First-principles data

Q: What does r2SCAN+U+rVV10 give for O1-nickel(IV) oxide (P3̄m1, trigonal)?
A: The volume is 9.6 Å³ per atom.

Q: What does r2SCAN give for the (101̄4) surface of sodium indate (NaInO₂) (R3̄m, rhombohedral)?
A: The ionization potential is 5.27 eV.

In experiments on HgSe (F-43m), the shear modulus is 14.8 GPa (isotropic average of measured elastic constants).
Q: What does r2SCAN+D4 give for mercury(II) selenide (HgSe) (C2/c, monoclinic)?
A: The shear modulus is 8 GPa and the Young's modulus is 20 GPa.

Q: What does r2SCAN+rVV10 give for silicon diiodide (SiI₂) (P3̄m1, trigonal)?
A: The calculated band gap is 1.73 eV.

Task: estimate the HSE06 result for Li₂Ca₄SbAsO₂ (P4/mmm, tetragonal) (carriers: both).
Answer: electron mass in HSE06, in the lightest direction 0.14 mₑ, electron mass in HSE06, in the heaviest direction 0.39 mₑ, assured density-of-states mass of the electrons in HSE06 0.26 mₑ, complexity factor of the electrons in HSE06 1.1, assured complexity factor of the electrons in HSE06 1.1 and least vertical distance from the electrons' band to the next, near its edge, in HSE06 1.31 eV

Task: estimate the r2SCAN result for La₇Mg₂N₈ (lanthanum magnesium nitride) (P3̄m1, trigonal).
Answer: volume 17.4 Å³ per atom

Q: What does r2SCAN give for CaGdTiTaO₇ (Imma, orthorhombic)?
A: The density is 6.56 g/cm³, the energy above competing phases is 4 meV/atom and the cohesive energy is 6.99 eV/atom.

Task: estimate the HSE06+D3 result for orthorhombic zinc(II) chloride.
Answer: calculated band gap 5.57 eV

Task: estimate the r2SCAN result for Sr₃BiF₄ (strontium bismuth fluoride) (P4/mmm, tetragonal).
Answer: least plasma energy over polarisations 0.03 eV, ratio of the second-greatest to the greatest of the three principal plasma energies 1, share of sunlight that a flat surface absorbs 48 %, transmittance of daylight through a film 10 nm thick 98 %, plasmonic quality −ε1/ε2 at 633 nm 0.00 and reflectance at 633 nm 63 %

Task: estimate the r2SCAN result for AlWO₄ (aluminum tungsten oxide) (C2/m, monoclinic) (temperature: 300).
Answer: lattice thermal conductivity along c at 300 K by the Boltzmann equation in r2SCAN 27.26 W/(m K)

Task: estimate the r2SCAN result for La₂GaAlO₆ (lanthanum gallium aluminum oxide) (R3̄, rhombohedral) (temperature: 300).
Answer: lattice thermal conductivity in its best direction at 300 K by the Boltzmann equation in r2SCAN 5.51 W/(m K), mean lattice thermal conductivity with one isotope of each element at 300 K by the Boltzmann equation in r2SCAN 4.75 W/(m K), share of the heat-carrying phonons' scattering that is by four-phonon collisions at 300 K by the Boltzmann equation in r2SCAN 12.9 %, free path beyond which half of the heat is carried at 300 K by the Boltzmann equation in r2SCAN 4.6 nm, lattice thermal conductivity along a at 300 K by the Boltzmann equation in r2SCAN 4.36 W/(m K) and lattice thermal conductivity along b at 300 K by the Boltzmann equation in r2SCAN 4.36 W/(m K)

Q: What does Boltzmann equation in PET-MAD, on a structure that the potential relaxed and DFT didn't give for SrCu₂O₂ (strontium copper oxide) (I4₁/amd, tetragonal) (temperature: 300)?
A: The mean lattice thermal conductivity at 300 K by the Boltzmann equation in a learned potential is 2.25 W/(m K), the lattice thermal conductivity in its best direction at 300 K by the Boltzmann equation in a learned potential is 2.36 W/(m K), the lattice thermal conductivity in its worst direction at 300 K by the Boltzmann equation in a learned potential is 2.20 W/(m K), the ratio of the best direction's lattice thermal conductivity to the worst's at 300 K by the Boltzmann equation in a learned potential is 1.07, the mean lattice thermal conductivity with one isotope of each element at 300 K by the Boltzmann equation in a learned potential is 2.26 W/(m K) and the mean width of the phonons, as a share of their frequency, at 300 K by the Boltzmann equation in a learned potential is 6.79 %.

Task: estimate the phonons at Γ and the response to a field (r2SCAN) result for Cu₂SiTe₂Se (Cmc2₁, orthorhombic).
Answer: static permittivity, as AMSET was given it 14.4 and polar phonon's effective energy 31 meV

Task: estimate the r2SCAN result for the (3 1 1) surface of Bi₂CdSe₄ (bismuth cadmium selenide) (Fd3̄m, cubic).
Answer: surface energy 0.33 J/m²

Q: What does rev-vdW-DF2 give for Bi₂AsS₂ (C2/m, monoclinic)?
A: The net moment is 0.00 μB per atom.

Task: estimate the r2SCAN result for K8Ba4Y4Se11SI3Br (P21/m).
Answer: energy of formation -2.02 eV per atom